formula, space group, system, method, remark, result, experimental value
(110)-oriented CoFe surface, "Pm-3m, no. 221", 5.9 Å thick film, GGA-PBEsol, -, electron work function 5.01 eV, -
Al2SeS, R3m, -, LDA, -, cell volume per atom 22.3 Å^3/atom, -
VSnS3Se, P21/m, "sheet, 1 layer", PBE+D3(BJ), -, density of states N(E) averaged over approximately EF ± 0.2 eV 0.479 states/eV per atom; degree of spin polarisation around EF 54.45 %; maximum atom-resolved spin moment 0.805 μB, -
BrCl₄ILi₆, "Cmmm, no. 65", -, LDA, -, vt (polycrystal) 2.804 km/s; Debye temperature ΘD from the average sound velocity 352.6 K, -
AsGa₃In₃P₅, "Cm, no. 8", "Zn(In) (next to 2 As and 2 P), Zn doping level: 11.1%", GGA-PBE, -, a-axis length 13.48 Å; lattice constant b 4.013 Å; c-axis lattice parameter 11.60 Å; mean distance between the dopant and its 4 nearest neighbours 2.436 Å; change in average atomic volume -1.596 %, -
(11-20)-oriented wurtzite InSb surface, -, 9.2 Å thick film, r2SCAN+D3(BJ), -, conduction band minimum below the vacuum level 3.71 eV, InSb (F-43m): electron affinity 4.59 eV (300 K)
(110)-oriented CdHgTe₂ surface, "Pmc2₁, no. 26", 11.9 Å thick film, r2SCAN+D4, -, theoretical bandgap 1.09 eV, -
Si₃Sn, "P3m1, no. 156", "Ga(Sn), substitution level 1/9", LDA, doubtful: it includes the strain energy of another functional's geometry, energy of substitution -0.29 eV, -
Al₄C₃, "C2/m, no. 12", "Zn(Al) (site 1 of 2), doped at 1 in 16, biaxially strained by +1.2% in the (11-20) plane", r²SCAN, -, theoretical widest band gap in the vicinity of the Fermi level 1.293 eV; theoretical HOMO-LUMO energy gap ΔEHL 0.000 eV, "undoped Al4C3 (R-3m): band gap 2.3 eV (single crystal, optical absorption)"
(100)-oriented BiIn surface, "P4/nmm, no. 129", 7.5 Å thick film, WC, doubtful: it includes the strain energy of another functional's geometry, surface energy 0.50 J m⁻², -
alpha-GeSe, -, "nanosheet, number of layers: 1", PET-OMAD-S (machine-learned potential), doubtful: it includes the strain energy of another functional's geometry, heat of formation -0.17 eV atom⁻¹, -
gamma-FeNaO₂, -, "V(Fe)⁰, 32-atom supercell", GGA-PBEsol, -, net magnetic moment of the simulation cell (spin only) 1.999 μB; maximum atom-resolved spin moment 3.378 μB, -
ilmenite-type MgO₃Sn, -, -, GGA-PBEsol, doubtful: it includes the strain energy of another functional's geometry, heat of formation -2.17 eV atom⁻¹, -
NiAs-type MgS, "P6₃/mmc, no. 194", "Mn(Mg), substitution level 1/18", GGA-PBEsol, doubtful, net magnetic moment of the simulation cell (spin only) 5.002 μB; maximum atom-resolved spin moment 4.262 μB, -
AsIn₃P₂, "P-3m1, no. 164", -, LAK, doubtful: it includes the strain energy of another functional's geometry, heat of formation -0.06 eV atom⁻¹, -
N₃Nb₂Ta, "R32, no. 155", "V(Ta)⁰, 24-atom supercell at -1% (0001) epitaxial strain", GGA-PBE, "doubtful: the moment doesn't fit the electron count, so bands are partly filled on this k-mesh", theoretical HOMO-LUMO energy gap ΔEHL 0.000 eV, -
C₂O₄Pb, "P-1, no. 2", "nanosheet, 2 monolayers", HSE06@PBE, -, ionisation energy 6.68 eV, -
(111)-oriented AgTi₃ surface, "Pm-3m, no. 221", 11.7 Å thick film, GGA-PBE, -, DOS at the Fermi level 1.951 states/eV per atom, -
HfTi2TaSi8, Pm, "neutral Si vacancy (site 3 of 8), 24-atom cell, from the pure elements", GGA-PBEsol, doubtful: it includes the strain energy of another functional's geometry, defect formation energy 1.33 eV, -
Nb₂Si₈TaZr, "C222, no. 21", "V(Si)⁰ (next to 3 Nb, 9 Si and 2 Zr), 36-atom supercell, elemental reference states", GGA-PBE, -, defect formation energy 1.83 eV, -
matlockite-type BaFI, P4/nmm, "S substituting for I, 1 in 8", HSE06@PBE, -, theoretical widest band gap in the vicinity of the Fermi level 3.124 eV; theoretical HOMO-LUMO energy gap ΔEHL 1.803 eV; net magnetic moment of the simulation cell (spin only) 1 μB; maximum atom-resolved spin moment 0.439 μB, -
(0001)-oriented beta-N₄Si₃ surface, -, 7.3 Å thick film, LDA, -, ionisation energy 6.19 eV, -
NbP₂Ta, "Cm, no. 8", -, GGA-PBEsol, -, heat of formation -1.07 eV atom⁻¹, -
AsI₃, "P-31m, no. 162", "nanosheet, number of layers: 1", PBE+D3(BJ), -, ionisation energy 6.14 eV, -
As₂Se₃, "C2/m, no. 12", -, HSE06@PBE, -, theoretical widest band gap in the vicinity of the Fermi level 1.140 eV; theoretical HOMO-LUMO energy gap ΔEHL 1.140 eV, As2Se3 (amorphous): optical gap 1.7 eV (optical absorption edge)
Sn4S5Se2Te, Cm, -, PET-MAD-S 1.6 (machine-learned potential), -, Voigt–Reuss–Hill shear modulus 23.63 GPa; VRH-averaged elastic modulus E 59.72 GPa, -
Bi₂Te₃, -, "Zn(Bi) in a sheet, Zn doping level: 25%", GGA-PBEsol, doubtful, electron work function 5.45 eV, -
Li3Ga2, R-3m, "(0001) surface, 13.8 Å film", GGA-PBEsol, -, electron work function 4.35 eV, -
(010)-oriented CaP₄SrZn₄ surface, "C2/m, no. 12", 8.0 Å thick film, r2SCAN+D3(BJ)-ATM, -, surface energy 0.94 J m⁻², -
Li₂O₄W, "Fd-3m, no. 227", "Oᵢ⁰, 28-atom supercell", GGA-PBEsol, -, largest displacement of a host atom 0.756 Å, -
C₂Hf₂NNb₂P, "I4/mmm, no. 139", "N(P)⁰, 32-atom supercell", GGA-PBE, -, density of states N(E) averaged over approximately EF ± 0.4 eV 0.409 states/eV per atom, -
rock-salt HfC, Fm-3m, "(110) surface, 6.5 Å film", LDA, -, average nearest-neighbor distance ⟨dNN⟩ 2.146 Å; film thickness measured between the outermost atomic centers 4.624 Å; shortest nearest-neighbor distance 2.137 Å, -